First-principles data

Ba2AgCuS4 (P4/mmm, #123) / HSE06 / theoretical bandgap energy 0.0 eV
ordered In0.5Ga0.5As (P4/nmm, #129) / OFR2 / theoretical bandgap energy 0.0 eV [measured: In0.5Ga0.5As (alloy, F-43m): band gap 0.72 eV (polycrystal, 300 K, direct, n = 5e16 to 2.5e18 cm-3, photoconductivity)]
C (R-3m), +1.2% shear strain between [1-100] and [0001] / vdW-DF3-opt1 / theoretical bandgap energy 0.0 eV [measured: unstrained C (phase not stated): band gap 5.2 eV]
ordered Cd0.25Hg0.25Zn0.5Se (P3m1, #156), under 4 GPa pressure / HSE06 / theoretical bandgap energy 1.2 eV
AgAlO2 (Pna21), +4.5% uniaxial strain along [001], other dimensions held / SCAN0 / theoretical bandgap energy 3.3 eV [measured: unstrained AgAlO2 (Pna21): band gap 2.83 eV]
TiW3 (P4/nmm) / HSE06 / theoretical bandgap energy 0.0 eV
Fr2KScBr2Cl4 (I4/mmm) / PBE0 / theoretical bandgap energy 6.0 eV
wurtz-kesterite Ag2ZnSiS4 / LDA / theoretical bandgap energy 1.5 eV [measured: band gap 3.28 eV (monoclinic, direct)]
ordered Sr2Zn0.5Cd0.5 (Cmmm, #65) / r²SCAN / theoretical bandgap energy 0.0 eV
AgCd2AlO4 (I-42m, #121) / HSE06 / theoretical bandgap energy 1.4 eV
cubic CsCdCl3 (Pm-3m) / PBEsol+D3 / theoretical bandgap energy 1.7 eV [measured: CsCdCl3 (P63/mmc): optical gap 4.75 eV (optical absorption)]
TiAuIn (F-43m, #216), biaxially strained by +3% in the (001) plane, cell otherwise fixed / GGA-PBEsol / theoretical bandgap energy 0.3 eV
Au8SeF6 (R-3, #148) / HSE06 / theoretical bandgap energy 0.0 eV
AlBN2 (Pmn2_1, #31), biaxially strained by -1.5% in the (001) plane, cell otherwise fixed / DD-PBE0 / theoretical bandgap energy 6.1 eV
B3As2Sb (I-4m2, #119), (001) in-plane biaxial strain of +1% / WC / theoretical bandgap energy 0.7 eV
Ba2MgIn3 (Cm), -0.75% biaxial strain in the (001) plane / r2SCAN+SOC / theoretical bandgap energy 0.0 eV
TiMo2CN2 (Cm) / HSE06 / theoretical bandgap energy 0.0 eV
MgZrF6 (magnesium hexafluorozirconate) (Fm-3m, #225) / evGW@r2SCAN / theoretical bandgap energy 12.7 eV
ordered Sr2.5Ca0.5Ga2As4 (C2, #5) / r2SCAN+D3(BJ) / theoretical bandgap energy 1.1 eV
Hf2ZrS2TeSe3 (Cm, #8) / LDA / theoretical bandgap energy 0.0 eV
Pb2Zn4S5Se (R3m), on the lattice of Hg2Zn4S5Se / HSE06 / theoretical bandgap energy 1.5 eV
NbRu2 (P6_3/mmc, #194), lattice parameters set to MoRu2 values / HSE06 / theoretical bandgap energy 0.0 eV
In3Ga2P3As2 (Imm2) / LDA / theoretical bandgap energy 0.4 eV
GeTe2 (germanium ditelluride) (Fdd2, #43) / GLLB-SC / theoretical bandgap energy 1.4 eV [measured: GeTe2 (phase not stated): optical gap 0.7 eV (film, crystallised by annealing at 200 C, 100 nm thick, Tauc plot)]
Eu4Pt (P2/m, #10) / HSE06 / theoretical bandgap energy 0.0 eV
NaHgPS4 (I-4, #82) / HSE06 / theoretical bandgap energy 3.2 eV
Ge7C (Cm, #8) / HSE06 / theoretical bandgap energy 0.0 eV
ordered Cd0.5Zn0.5Se (P-4m2, #115), (001) in-plane biaxial strain of -2% / r2SCAN0 / theoretical bandgap energy 2.7 eV [measured: unstrained Cd0.5Zn0.5Se (alloy, F-43m): band gap 2.1 eV (experimental value quoted from Adachi's 2009 compilation)]
Ba3In2P4 (C2/c, #15) / HSE06 / theoretical bandgap energy 1.8 eV
ordered Mg0.25Zn0.75Se (R3m, #160) / B1WC / theoretical bandgap energy 2.4 eV
InGa2AsSb2 (P3m1, #156), (0001) in-plane biaxial strain of -3.6% / HSE06 / theoretical bandgap energy 0.0 eV
NbNi2Si2 (I4/mmm, #139) / BLYP / theoretical bandgap energy 0.0 eV